compound	space group	system	method	remark	result	measured
AgInOSe	I212121	-	PBE	-	lattice parameter a 5.389 angstrom; unit cell dimension b 6.137 angstrom; c-axis length 10.51 angstrom	-
Pb2Si3Ge5	Imm2	-	PET-OMAD-S (machine-learned potential)	-	VRH shear modulus G 28.68 GPa; VRH-averaged elastic modulus E 73.69 GPa; highest Γ-point phonon frequency of the simulation cell 374.8 cm-1; Poisson's ratio (Hill) 0.285; longitudinal sound speed in the polycrystalline material 4.062 km/s; v_t (polycrystal) 2.228 km/s	-
BaFe2Al9	P6/mmm	Fe-site Cu (Cu(Fe)), 16.7% Cu	PBEsol	doubtful	DOS within ~0.4 eV of E_F 0.385 states/eV per atom	-
Ga2GeSiO7(010) surface	Cm	8.1 Å film	HSE06@PBE	-	ionization potential 8.7 eV	-
osbornite (TiN)	-	(001)-oriented surface, 10.6 Å film	PBE	-	mean nearest-neighbour (NN) spacing 2.079 angstrom; slab thickness between the outermost nuclei 8.620 angstrom; minimum nearest-neighbour distance 2.009 angstrom	-
monoclinic GaAlO3(100) surface	C2/m	17.7 Å film	PBEsol	-	calculated smallest direct gap 3.317 eV	GaAlO3 (alloy, R-3c): band gap 6.45 eV (film, XPS energy-loss onset)
CoPdNi	P3m1	-	MACE-MPA-0 (machine-learned potential)	-	C44 82.42 GPa; Poisson's ratio (Hill) 0.299; longitudinal sound speed in the polycrystalline material 5.581 km/s; v_t (polycrystal) 2.990 km/s; θ_D from elastic constants 426.5 K	-
Hf2CSn MAX phase	P63/mmc	neutral Hf vacancy, 32-atom cell	r2SCAN	-	DOS within ~0.4 eV of E_F 0.288 states/eV per atom	-
SiC	R-3m	Si-site Ga (Ga(Si)), 3.85% Ga	PBE+D3	-	calculated maximum bandgap in the neighbourhood of the Fermi energy 0.279 eV; calculated HOMO-LUMO energy gap ΔE_HL 0.000 eV	undoped SiC (6H, P63mc): band gap 3.0 eV (300 K)
MoSSe	Pnma	nanosheet, 3 layers	HSE06@PBE	-	calculated smallest direct gap 1.900 eV	-
In2BrI(110) surface	Amm2	9.8 Å film	PBEsol	-	calculated bandgap energy 1.3 eV	-
MgLiSn(110) surface	F-43m	4.5 Å film	PBEsol	-	DOS within ~0.2 eV of E_F 0.806 states/eV per atom	-
PtPdSi2	Pmn21	-	PET-OMAD-S (machine-learned potential)	-	E_f -0.7 eV per atom	-
face-centered cubic Ac(110) surface	-	5.9 Å film	PBEsol	-	workfunction 2.8 eV	-
GaAl4As5(100) surface	Imm2	6.0 Å film	PBEsol	-	mean nearest-neighbour (NN) spacing 2.446 angstrom; slab thickness between the outermost nuclei 4.502 angstrom; minimum nearest-neighbour distance 2.429 angstrom	-
YAgGe	P31m	Ga substituting for Ge (next to 3 Ag and 6 Y), 1 in 9	r2SCAN	-	DOS within ~0.4 eV of E_F 0.202 states/eV per atom	-
In3GaO6	R3	-	PBEsol	-	volume per atom 12 Å³ per atom	-
CoP	-	slab model of the (001) surface, about 11 Å thick, with As for the outermost P	PBEsol	-	workfunction 4.8 eV	-
CoNiAl2	P21	(100) surface, 4.6 Å film	r2SCAN	-	workfunction 4.7 eV	-
Al5GaSe6	-	nanosheet	PBEsol	doubtful: it includes the strain energy of another functional's geometry	E_f -0.6 eV per atom	-
Sc2Se2Te	-	sheet	PBEsol	-	conduction band minimum below the vacuum level 4.7 eV	-
1T-TaS2	-	nanosheet, 5 layers	PBE+D3(BJ)	-	mean nearest-neighbour (NN) spacing 2.466 angstrom; thickness between the outermost atoms 26.27 angstrom; mean interlayer d-spacing 5.792 angstrom	-
RuNiAl2(110) surface	P4/mmm	6.3 Å film	PBEsol	-	surface energy per unit area 2.2 J/m^2	-
Mo3ReS8	Pmm2	neutral Re on the Mo site (Re(Mo)) (site 1 of 3), 24-atom cell	PBE+D3(BJ)	-	DOS within ~0.4 eV of E_F 0.228 states/eV per atom	-
Na4ZnCdS4	I222	(001) surface, 10.9 Å film	PET-MAD-S 1.6+D3(BJ) (machine-learned potential)	-	surface energy per unit area 0.5 J/m^2	-
NaBeSb	P63/mmc	neutral Sb vacancy, under -1.6% of biaxial strain in the (0001) plane, 24-atom cell, from the pure elements	r2SCAN+D4	-	formation enthalpy 4.4 eV	-
RuCoAl4(11-20) surface	R-3m	6.1 Å film	PBE	-	mean nearest-neighbour (NN) spacing 2.436 angstrom; slab thickness between the outermost nuclei 4.311 angstrom; minimum nearest-neighbour distance 2.387 angstrom	-
H4MnO2BrCl	Cm	-	optB86b-vdW	not the ground state; doubtful	harmonic mean of the directional hole effective masses 1.945 m_0	-
Sn4Ge2SeTe5	P3m1	-	PBE	-	lattice parameter a 4.368 angstrom; c-axis length 22.16 angstrom	-
SrAg4As2(10-11) surface	R-3m	11.8 Å film	PBE	-	mean nearest-neighbour (NN) spacing 2.714 angstrom; slab thickness between the outermost nuclei 11.22 angstrom; minimum nearest-neighbour distance 2.587 angstrom	-
Hf5Co4Ni	P4/mmm	-	PBEsol	doubtful	maximum local spin moment 0.683 μB	-
CaCdZn2Br8	P-1	-	PBE+D3(BJ)	-	theoretical density 4.606 g/cc; mean nearest-neighbour (NN) spacing 2.682 angstrom; lattice parameter a 6.644 angstrom; unit cell dimension b 7.776 angstrom; c-axis length 7.876 angstrom; average nearest-neighbor distance around Cd (CN = 6) 2.793 angstrom	-